First-principles data

InGa2TiSb4 (Pmm2); PET-OMat-S (machine-learned potential); bulk modulus 41 GPa
yttrium monoselenide (Fm-3m), on the lattice of YS; DFT-r2SCAN; bulk modulus 140 GPa; vs expt.: YSe (Fm-3m): bulk modulus = 82 GPa (powder, high-pressure energy-dispersive XRD)
SnMo3S8 (P-6m2); GFN1-xTB (tight binding) (remark: doubtful: it relaxed to a cell whose proportions differ from the given one's by over 8%); bulk modulus 63 GPa
scandium monotelluride (Fm-3m); DFT-PBEsol; bulk modulus 72 GPa
B2 cobalt monosilicide; DFT-PBE (remark: doubtful: the cell is unstable against strain in DFT); bulk modulus 204 GPa; vs expt.: CoSi (P213): bulk modulus = 207 GPa
In3GaAs4 (Pmm2); r²SCAN+rVV10; bulk modulus 63 GPa
NiSbTe4 (P2/m); PET-OMat-S (machine-learned potential); bulk modulus 39 GPa
TiWAl6 (C2/m); PET-OMat-S (machine-learned potential); bulk modulus 123 GPa
LuYAl2O6 (P4/mmm); MACE-MPA-0 (machine-learned potential); bulk modulus 197 GPa
PbPtS4 (P-3m1); PBE+D3(BJ); bulk modulus 49 GPa
rock-salt lead selenide (Fm-3m); rev-vdW-DF2; bulk modulus 50 GPa; vs expt.: bulk modulus = 50 GPa
B20 ruthenium monosilicide; PET-OMAD-S (machine-learned potential); bulk modulus 203 GPa
GaAl4As5 (R3m); DFT-PBEsol; bulk modulus 72 GPa
Co2PCl (P-4m2); PET-OMat-S (machine-learned potential); bulk modulus 77 GPa
TaSiCSn (Pmn21); MACE-MPA-0 (machine-learned potential) (remark: doubtful: it relaxed to a cell whose proportions differ from the given one's by over 8%); bulk modulus 131 GPa
hexagonal zinc selenide; DFT (LDA); bulk modulus 69 GPa; vs expt.: ZnSe (zincblende, F-43m): bulk modulus = 62.4 GPa
hcp iron (P6_3/mmc); DFT-PBE; bulk modulus 295 GPa; vs expt.: Fe (Im-3m): bulk modulus = 165 GPa
B2 ScPt; PET-OMAD-S (machine-learned potential); bulk modulus 137 GPa
InGa2AlO6 (R3); DFT-PBE; bulk modulus 184 GPa
IrAgCu2 (P2/m); PET-OMat-S (machine-learned potential); bulk modulus 166 GPa
Cu2GaScSe4 (I-4); PET-OMat-S (machine-learned potential); bulk modulus 60 GPa
Ti2CSi (R-3m); PET-MAD-S 1.6 (machine-learned potential); bulk modulus 145 GPa
MgSc2N2F2 (F-43m); SevenNet-0 (machine-learned potential); bulk modulus 96 GPa
cadmium oxide (Fm-3m); DFT-PBE; bulk modulus 127 GPa; vs expt.: bulk modulus = 147 GPa (powder, high-pressure X-ray diffraction)